Simulation summary

PET-OMat-S (machine-learned potential) gives monoclinic SnSi<sub>2</sub>CGe<sub>2</sub> [Cm] an atomic volume of 19.6 Å³ per atom. PBEsol predicts that monoclinic silicon carbide (SiC) [P2<sub>1</sub>] has an atomic volume of 10.6 Å³ per atom. Experiment gives SiC (R3m) a volume of 10.35 Å³/atom (diffraction).